Simulation summary

Task: estimate the LDA result for Ti6Bi2N [P-3m1].
Answer: density of states within about 0.4 eV of the Fermi level 1.098 states/eV per atom

Task: estimate the PBEsol result for the neutral point defect V_{Y} (next to 3 Sb and 3 Te) in Y8SnSb3Te4 [R-3m] (32-atom cell).
Answer: density of states within about 0.4 eV of the Fermi level 0.255 states/eV per atom

Task: estimate the LDA result for Sn2Si3C2Ge3 [C2].
Answer: computed gap between filled and empty levels 0.016 eV

Q: What does HSE06 give for FrPbBi [Imm2]?
A: The volume is 47.3 Å³ per atom.

Task: estimate the r2SCAN+rVV10 result for Ag4Cu5 [P-1].
Answer: volume 13.9 Å³ per atom

Q: What does SevenNet-l3i5 (machine-learned potential) give for a (11-20) slab of InAlO3 [R3c] (7.7 Å film)?
A: The surface energy is 1.17 J/m².

Task: estimate the LDA result for the (11-20) surface of Mg3Pd [P63/mmc] (11.5 Å film) (remark: doubtful: it includes the strain energy of another functional's geometry).
Answer: surface energy 1.01 J/m²

Task: estimate the r2SCAN result for tetragonal GeP [I4mm].
Answer: volume 17.9 Å³ per atom
When GeP (C2/m) is measured, the volume is 20.75 Å³/atom (90 K, diffraction).

Task: estimate the r2SCAN+D3(BJ) result for the neutral point defect S_{Se} (site 1 of 6) in ZrPt3S2Se6 [P3m1] (36-atom cell).
Answer: mean outward shift of the defect site's first shell of neighbours -0.039 Å and largest shift of a host atom 0.048 Å

Task: estimate the r2SCAN result for a neutral Y-on-Mg antisite in MgYSn2 [I-42m] (32-atom cell).
Answer: density of states within about 0.4 eV of the Fermi level 0.276 states/eV per atom

Task: estimate the CHGNet 0.3.0 (machine-learned potential) result for Zn2CdO3 [Cmc21].
Answer: shear modulus (Hill average) 27.31 GPa, Young's modulus (Hill average) 75.74 GPa, energy of mixing from ZnO and CdO in the P63mc structure 2.738 meV/atom, Poisson's ratio (Hill average) 0.387, longitudinal speed of sound in a polycrystal 5.022 km/s and transverse speed of sound in a polycrystal 2.160 km/s

Task: estimate the r2SCAN-L result for MgY2N [P63/mmc].
Answer: density of states within about 0.4 eV of the Fermi level 0.855 states/eV per atom

Q: What does r2SCAN give for a (100) slab of YCo4Sn2Ge4 [I-42m] (9.8 Å film)?
A: The mean distance to the nearest neighbour is 2.383 Å, the distance between the film's outermost nuclei is 8.809 Å and the shortest distance between two atoms is 2.249 Å.

Q: What does HSE06 give for the point defect Sb_{Ti} in FeB-type TiSi [Pnma] (1 in 16)?
A: The density of states within about 0.4 eV of the Fermi level is 0.332 states/eV per atom.

Task: estimate the revTPSS result for the (001) surface of Si [P21/m] (15.7 Å film, hydrogen-capped).
Answer: electron affinity 3.98 eV

Task: estimate the MGGAC result for the neutral point defect Fe_{Al} in Fe2PdAl2B2 [Cmmm] (35-atom cell).
Answer: density of states within about 0.4 eV of the Fermi level 0.326 states/eV per atom, spin polarisation near the Fermi level -13.06 %, net spin moment of the cell 19.33 μB and largest spin moment on one atom 3.062 μB

Task: estimate the r2SCAN result for a (101) slab of V3Ni2 [I4/mmm] (9.9 Å film).
Answer: surface energy 3.06 J/m²

Q: What does DSH give for the point defect Ga_{Ti} in ordered inverse spinel Zn2TiO4 (1 in 4)?
A: The largest spin moment on one atom is 0.205 μB.

Task: estimate the PBEsol result for the point defect Ge_{Sb} in U3Sb4 [I-43d] (6.25% Ge).
Answer: lattice constant a 8.914 Å, mean distance from the doped site to its 9 nearest neighbours 3.115 Å and change in volume per atom -1.329 %

Q: What does HSE06 give for a (010) slab of EuIrSn2 [Cmcm] (16.5 Å film)?
A: The work function is 2.93 eV.

Q: What does HSE06 give for Zr6NO [R-3]?
A: The density of states within about 0.4 eV of the Fermi level is 0.456 states/eV per atom.

Q: What does r2SCAN+rVV10 give for the point defect Au_{Cu} in CuSiO3 [Pmma] (1 in 6) (remark: not the ground state)?
A: The net spin moment of the cell is 4 μB and the largest spin moment on one atom is 0.725 μB.

Task: estimate the SevenNet-0 (machine-learned potential) result for the point defect Pb_{Ti} in NiAs-type TiSe [P63/mmc] (1 in 18).
Answer: substitution energy 2.81 eV

Q: What does r2SCAN-L give for Ta4NbW [P4/mmm]?
A: The density of states within about 0.4 eV of the Fermi level is 1.164 states/eV per atom.

Task: estimate the r2SCAN result for the point defect Co_{Ag} in Ag3NO3Se [R3c] (1 in 12) (remark: doubtful: the moment doesn't fit the electron count, so bands are partly filled on this k-mesh).
Answer: net spin moment of the cell 2.933 μB and largest spin moment on one atom 2.482 μB

Task: estimate the PBEsol result for the point defect P_{B} in Fe7B3 [P63mc] (1 in 12).
Answer: substitution energy -0.14 eV

Task: estimate the HSE06+D3 result for Zr4SnSe10 [C2/m].
Answer: lattice constant a 32.90 Å, lattice constant b 3.781 Å, lattice constant c 6.328 Å, density 5.373 g/cm³, mean distance to the nearest neighbour 2.664 Å and β of the conventional cell 90.80 °

Task: estimate the HSEsol result for Ta2Fe3Ga [P63/mmc].
Answer: net moment 0.97 μB per atom

Q: What does r2SCAN+SOC give for the neutral point defect V_{Ba} (4-fold site) in Ba3AuGa [Fmmm] (30-atom cell, from the pure elements)?
A: The defect formation energy is 1.14 eV.

Q: What does HSE06 give for a (010) slab of Hf3P [Cmcm] (15.4 Å film)?
A: The work function is 4.01 eV.

Q: What does r2SCAN+D4 give for a neutral Si vacancy in BaSrSi [F-43m] (24-atom cell)?
A: The net spin moment of the cell is 2 μB and the largest spin moment on one atom is 0.042 μB.

Q: What does r2SCAN+rVV10 give for the point defect N_{O} (site 3 of 3) in Ca2NiWO6 [P21/c] (1 in 24)?
A: The net spin moment of the cell is 7 μB and the largest spin moment on one atom is 1.668 μB.